formula & symmetry & system & theory & remark & result & observed \\
\hline
Ti$_{2}$GeSi$_{3}$ & P2/c & (001) face, slab thickness = 4.3 Å & PBEsol & - & density of electronic states g(E) within roughly 0.2 eV on either side of the Fermi level 0.769 states/eV per atom & - \\
SrSi2 & R-3m & (11-20) surface, 5.8 Å film & PBEsol & - & average nearest-neighbor distance 2.540 Å; film thickness measured between the outermost atomic centers 3.843 Å; shortest nearest-neighbor distance 2.317 Å & - \\
SnSi$_{3}$Ge$_{4}$ & P1 & C on the Ge site (site 1 of 4), 1 in every 16 substituted & MS2 & - & calculated largest eigenvalue gap in the neighborhood of the Fermi level 0.300 eV; calculated electronic gap between occupied and empty levels 0.300 eV & - \\
Ti$_{3}$SnS$_{8}$ & P-3m1 & - & optB88-vdW & - & volume 21 Å³/atom & - \\
In$_{5}$GaAsP$_{2}$Sb$_{3}$ & Pm & - & PET-MAD-S 1.6 (machine-learned potential) & - & Hill-averaged shear modulus G$_{H}$ 24.83 GPa; VRH-averaged elastic modulus E 64.23 GPa; highest Gamma-point phonon wavenumber of the calculated cell 299.4 cm^-1; energy of mixing ΔE$_{mix}$ (reference states: In$_{5}$GaAs$_{3}$Sb$_{3}$ and In$_{5}$GaP$_{3}$Sb$_{3}$, both in space group Pm) 4.806 meV/atom & - \\
matlockite-type BaFI & - & - & PBE & - & calculated largest eigenvalue gap in the neighborhood of the Fermi level 3.899 eV; calculated electronic gap between occupied and empty levels 3.899 eV & - \\
hafnium zirconate (HfZrO$_{4}$) & P-42$_{1}$m & neutral Hf antisite on the Zr site, 24-atom cell, μ$_{i}$ = μ$_{i}$(pure element) & PBEsol & doubtful & ΔE$_{f}$ -0.2 eV & - \\
In$_{2}$PAs & Pmn2$_{1}$ & Se on the As site, 1 in every 8 substituted & r2SCAN & doubtful & ΔE$_{sub}$ 0.0 eV & - \\
anti-NiAs-type niobium(III) nitride & - & (10-10) face, slab thickness = 7.7 Å & BLYP & - & density of electronic states g(E) within roughly 0.2 eV on either side of the Fermi level 0.464 states/eV per atom & - \\
Cu3Au-type TiPt$_{3}$ & - & - & PBEsol & - & volume 15 Å³/atom & volume 14.80 Å³/atom (diffraction) \\
CaBi2Pb & P4/mmm & - & r2SCAN & - & density of electronic states g(E) within roughly 0.4 eV on either side of the Fermi level 0.505 states/eV per atom & - \\
SrAl2Si2 & P-3m1 & Zn substituting for Al, 1 in 12 & r2SCAN & - & density of electronic states g(E) within roughly 0.4 eV on either side of the Fermi level 0.141 states/eV per atom & - \\